Computed values

[DD-r2SCANH] tetragonal BeCu2I4 (beryllium copper iodide) (No. 121), Mg-on-Cu substitution (MgCu), 1 in 10: computed widest gap near the Fermi level = 2.698 eV, computed gap between filled and empty levels = 1.350 eV, net spin moment of the cell = 1 μB, largest spin moment on one atom = 0.432 μB
[LDA] monoclinic Tl2Cu2ZrS4 (thallium copper zirconium sulfide) (No. 12): computed band gap = 0.28 eV
[r2SCAN] cubic MgYAuCu intermetallic (No. 216), (110) surface plane, 7.1 Å film: work function = 3.30 eV
[HSE06] rhombohedral CdSnO3 (cadmium tin oxide) (No. 161), (11-20) surface plane, 11.1 Å film: computed band gap = 2.23 eV [experiment: bulk CdSnO3 (Pnma): band gap = 3.0 eV (powder)]
[PET-MAD-S 1.6 (machine-learned potential)] Ga2Al3PAs4 (R3m): bulk modulus = 69 GPa
[HSE06] La3GeN, (100) thin film, about 10 Å thick (on the ordered crystal's own axes), with Gd for the outermost La: net moment = 1.05 μB per atom
[WC] monoclinic Ni4Au2Sn7 intermetallic (No. 12), (100) surface plane, 6.6 Å film (remark: doubtful: it includes the strain energy of another functional's geometry): surface energy = 1.11 J/m²
[r2SCAN+SOC] CuZnBi (F-43m): density of states within about 0.4 eV of the Fermi level = 0.282 states/eV per atom
[rev-vdW-DF2] tetragonal Li2O (lithium oxide) (No. 136), (001) surface plane, 9.2 Å film (remark: doubtful: it includes the strain energy of another functional's geometry): surface energy = 1.28 J/m²
[PBEsol] rhombohedral Mg3MoO6 (magnesium molybdenum oxide) (No. 146), Au-on-Mg substitution (AuMg) (site 2 of 3), 16.7% Au: computed widest gap near the Fermi level = 1.048 eV, computed gap between filled and empty levels = 0.107 eV
[r2SCAN] monoclinic InGa5P6 (indium gallium phosphide) (No. 3), neutral In-on-Ga antisite (InGa) (site 1 of 3), 24-atom cell, from the pure elements: defect formation energy = 0.52 eV
[r2SCAN] Ba4SrAu5 (P4/mmm), (110) surface, 11.0 Å film: density of states within about 0.2 eV of the Fermi level = 0.876 states/eV per atom
[r2SCAN] CaMnSb2 (P4/nmm), (100) surface, 10.7 Å film (remark: not the ground state): density of states within about 0.2 eV of the Fermi level = 0.646 states/eV per atom, spin polarisation near the Fermi level = 7.99 %, largest spin moment on one atom = 3.649 μB
[HSE06] Ti4C3Bi (R-3m), (11-20) surface, 7.9 Å film: work function = 3.64 eV
[r2SCAN+SOC] cubic CaYIr4 intermetallic (No. 216), neutral Ir-on-Y antisite (IrY), 24-atom cell, from the pure elements (remark: doubtful: it includes the strain energy of another functional's geometry): defect formation energy = 4.57 eV
[HSE06] rhombohedral BaMg2Ag2Ga2 intermetallic (No. 166), (10-11) surface plane, 11.6 Å film: computed band gap = 0.00 eV
[HSE06] monoclinic La6C2N(010) (No. 12), 5.5 Å film (remark: doubtful: it includes the strain energy of another functional's geometry): surface energy = 0.87 J/m²
[PBEsol] Mg2ZrTiN4 (P2/m), Sc substituting for Zr, 1 in 4: computed widest gap near the Fermi level = 0.635 eV, computed gap between filled and empty levels = 0.000 eV
[LDA] Tl3GaS4 (I422): volume = 22.8 Å³ per atom
[HSE06] triclinic Cs2Ti2TeSe3 (No. 1): mean distance from Se to its 2 nearest neighbours = 2.453 Å
[r2SCAN] LiFeO3 (P1) (remark: not the ground state): largest spin moment on one atom = 2.346 μB
[MS-PBEl] monoclinic Rb2CuCl2Br2 (No. 14) (remark: doubtful: the moment doesn't fit the electron count, so bands are partly filled on this k-mesh): computed widest gap near the Fermi level = 3.105 eV, computed gap between filled and empty levels = 0.000 eV [experiment: Rb2CuCl2Br2 (Cmce): optical gap = 1.88 eV (powder, called the band gap by the source)]
[HSE06] Föppl-structure LiO: computed widest gap near the Fermi level = 4.679 eV, computed gap between filled and empty levels = 4.679 eV [experiment: optical gap = 3.0 eV (powder, 295 K, UV/Vis diffuse reflectance)]
[r2SCAN] tetragonal CaZn2Al2 intermetallic (No. 139): lattice constant a = 4.109 Å, lattice constant c = 11.25 Å [experiment: a = 4.127, c = 11.671 Å]
[PBEsol] tetragonal WRh4Pt4 intermetallic (No. 139), (100) surface plane, 8.2 Å film: density of states within about 0.2 eV of the Fermi level = 1.541 states/eV per atom
[AM05] tetragonal Fe4Co7Pt3 intermetallic (No. 99), Ag-on-Fe substitution (AgFe) (site 1 of 4), 25% Ag: density of states within about 0.4 eV of the Fermi level = 1.066 states/eV per atom, spin polarisation near the Fermi level = -63.70 %, net spin moment of the cell = 21.97 μB, largest spin moment on one atom = 2.704 μB
[MACE-MPA-0 (machine-learned potential)] monoclinic LaSc3As4Te4 (No. 6): bulk modulus = 58 GPa
[PBEsol] full-Heusler MnCo2Ge, Al-on-Mn substitution (AlMn), 1 in 8: density of states within about 0.4 eV of the Fermi level = 0.401 states/eV per atom, net spin moment of the cell = 36 μB, largest spin moment on one atom = 3.009 μB
[MACE-MPA-0 (machine-learned potential)] tetragonal Ta4WC5 (tantalum tungsten carbide) (No. 139): shear modulus (Hill average) = 197.4 GPa, Young's modulus (Hill average) = 506.7 GPa, elastic constant C11 = 645.3 GPa, elastic constant C12 = 311.5 GPa, elastic constant C13 = 215.4 GPa, elastic constant C33 = 736.3 GPa
[r2SCAN] orthorhombic Cd5S3Se2 (No. 71): lattice constant a = 3.918 Å, lattice constant b = 5.554 Å, lattice constant c = 19.62 Å, density = 6.349 g/cm³, mean distance to the nearest neighbour = 2.739 Å, shortest distance between two atoms = 2.723 Å
[HISS] Ac2S2Te (P-3m1), (10-11) surface, 11.1 Å film (remark: doubtful: it includes the strain energy of another functional's geometry): surface energy = 0.94 J/m²
[HSE06] monoclinic CsHgFCl2 (No. 11) (remark: doubtful: it includes the strain energy of another functional's geometry): energy of formation = -1.56 eV per atom